InGa<sub>5</sub>P<sub>4</sub>As<sub>2</sub> (P3m1) by evGW0@r²SCAN -> calculated E<sub>gap</sub> 1.41 eV
GaBr<sub>2</sub>I (P6<sub>3</sub>/mmc), (11-20)-plane biaxial strain: -0.5% by mTASK -> calculated E<sub>gap</sub> 1.86 eV
Pd<sub>4</sub>InGa<sub>3</sub>Sn<sub>4</sub> (P-43m) by DFT (r2SCAN) -> calculated E<sub>gap</sub> 0.00 eV
KRb₃Cl₄F₄ (Amm2) by hybrid DFT (HSE06) -> calculated E<sub>gap</sub> 4.46 eV
BaCaAu<sub>2</sub>P<sub>2</sub> (C2/m) by hybrid DFT (HSE06) -> calculated E<sub>gap</sub> 0.00 eV
Mn2P (I4/mcm), +2.4% shear strain between [001] and [110] by MS-PBEl -> calculated E<sub>gap</sub> 0.00 eV [experimental value: unstrained Mn2P (P-62m): band gap = 0 eV (a metal, no gap)]
NbNiSn (F-43m) by HSE12s -> calculated E<sub>gap</sub> 0.00 eV
In<sub>4</sub>As<sub>3</sub>Sb (R3m), (0001)-plane biaxial strain: -1% by N12 -> calculated E<sub>gap</sub> 0.00 eV
NaPtPS<sub>4</sub> (I4/mcm) by WC -> calculated E<sub>gap</sub> 1.19 eV
Y<sub>4</sub>Ru<sub>3</sub>Pd (P4/mmm) by DFT (LDA) -> calculated E<sub>gap</sub> 0.00 eV
Mn<sub>5</sub>HgS<sub>2</sub>Te<sub>4</sub> (P3m1), lattice fixed to that of Cd<sub>5</sub>HgS<sub>2</sub>Te<sub>4</sub> by hybrid DFT (HSE06) -> calculated E<sub>gap</sub> 0.85 eV
CsBaCO<sub>3</sub>F (P-6m2) by hybrid DFT (HSE06) (remark: doubtful: two programs disagree under PBEsol) -> calculated E<sub>gap</sub> 5.87 eV